cubic perovskite CsCaF3 in Pm-3m; r2SCAN+rVV10; net magnetic moment μ: 0.00 μB/atom
Cu6TaNbTe8 in P-4m2; r2SCAN+rVV10; net magnetic moment μ: 0.00 μB/atom
Pd6AuZn in Fm-3m; r2SCAN; theoretical density: 12.45 g/cm³; formation energy ΔEcp relative to the most competing phases: 17 meV/atom; cohesive energy Ec: 3.88 eV/atom; DOS(EF): 0.96 per eV per atom
antifluorite Mg2C; r2SCAN; optical dielectric constant calculated with r2SCAN: 7.74
Mo2O3 in R-3c; HSE06; calculated energy band gap: 0.39 eV
Zn2GeSiP4 in I-4; G₀W₀@r2SCAN (with r2SCAN's spin-orbit coupling added); calculated smallest direct gap from G0W0 with spin-orbit coupling: 2.18 eV; calculated energy difference between the lowest direct and fundamental quasiparticle gaps (G₀W₀ including spin–orbit coupling): 0.13 eV
Sn3Zr5 in P6_3/mcm; r2SCAN+rVV10; elongation ratio of the Wulff shape: 1; flatness of the crystal's equilibrium form: 1.08; percentage of total facet area from the dominant form in the equilibrium morphology: 30 %; surface energy weighted by Wulff facet area fractions: 1.837 J/m^2; E_f of a 5 nm nanoparticle: -0.347 eV/atom; Wadell sphericity of the Wulff polyhedron: 0.97
Pd2Th2NdSi4 in C2/m; r2SCAN (remark: 4f moments left out); net magnetic moment μ: 0.00 μB/atom
Zn3CdSe4 in P-43m; DD-RSH-CAM with spin-orbit coupling; calculated energy band gap: 2.61 eV; vs measured: Zn3CdSe4 (alloy, F-43m): band gap = 2.46 eV (film, 15 K, photoluminescence)
PdFe2 in Fd-3m; r2SCAN; shear modulus G: 86 GPa; elastic modulus (E): 222 GPa
In2Cu2Te3S in C2; r2SCAN; theoretical density: 5.76 g/cm³; formation energy ΔEcp relative to the most competing phases: 21 meV/atom; cohesive energy Ec: 3.21 eV/atom
SiO2 in Pm-3m, P replacing Si; r2SCAN, against HSE06's band edges; donor energy level below the bottom of the conduction band: 1.78 eV; acceptor level position above Ev: 5.59 eV; trap depth of the deepest defect level, relative to the nearest band edge: 1.78 eV
TaGa3Sr3Si2O14 in P321; r2SCAN; shear modulus G: 51 GPa; elastic modulus (E): 131 GPa
Fe6DyGe6 in Cmcm, neutral vacancy on the Fe sublattice; r2SCAN (remark: 4f moments left out); change in net magnetic moment per vacancy: 3.08 μ_B
Sn2CdMgP4 in I-4; r2SCAN+rVV10; E_f: -0.28 eV/atom
wurtzite CdTe; HSE06+D3; E_f: -0.47 eV/atom; vs measured: CdTe (sphalerite, F-43m): formation enthalpy = -24.3 kcal/mol
Ga2CaI6 in R-3; r2SCAN+rVV10; atomic volume: 40.3 Å^3/atom
Bi3InO7 in C2221; HSE06; calculated energy band gap: 0.37 eV
V4Ni2O9 in P-3c1; HSE06; calculated Eg (direct): 0.62 eV
YBi2O4Cl in P4/mmm; QSGW; calculated energy band gap: 3.83 eV; vs measured: band gap = 2.5 eV (powder, diffuse reflectance)
TiCa4N4 in P-1, neutral vacancy on the N sublattice; r2SCAN; change in net magnetic moment per vacancy: 1 μ_B
MnCoB3 in Cmcm; r2SCAN; shear modulus G: 164 GPa; elastic modulus (E): 402 GPa
alpha-GeS, Tl replacing Ge; a hydrogen-like model (on r2SCAN+rVV10's band mass) (remark: a hydrogen-like estimate); acceptor level position above Ev: 0.05 eV; trap depth of the deepest defect level, relative to the nearest band edge: 0.05 eV
Hf4TiN5 in R-3m, interstitial As; r2SCAN (remark: with the framework broken); binding energy of a single interstitial As atom: -6.78 eV
GaCo2La2 in Immm; r2SCAN; net magnetic moment μ: 0.49 μB/atom
SnTe3 in P4/mmm; r2SCAN+rVV10; bulk modulus B0: 50 GPa
InTi3N in Pm-3m; r2SCAN; E_f: -0.98 eV/atom
luzonite-type In3GaAs4 in P-43m; r2SCAN+rVV10; E_f: -0.37 eV/atom
SnBe2SiAs4 in I-4; r2SCAN+rVV10; theoretical density: 4.73 g/cm³; formation energy ΔEcp relative to the most competing phases: 14 meV/atom; cohesive energy Ec: 3.80 eV/atom
InMg2AgSe4 in Cm; r2SCAN+rVV10; theoretical density: 4.56 g/cm³; formation energy ΔEcp relative to the most competing phases: 36 meV/atom; cohesive energy Ec: 3.48 eV/atom
Na2SnBi in P4/mmm; r2SCAN+rVV10; bulk modulus B0: 33 GPa
HgMg3Te4 in P-43m; the study of doping limits (r2SCAN+rVV10, against HSE06's band edges); E_pin(p-type) − E_VBM: 0.36 eV; n-type doping limit (E_CBM − EF): 0.03 eV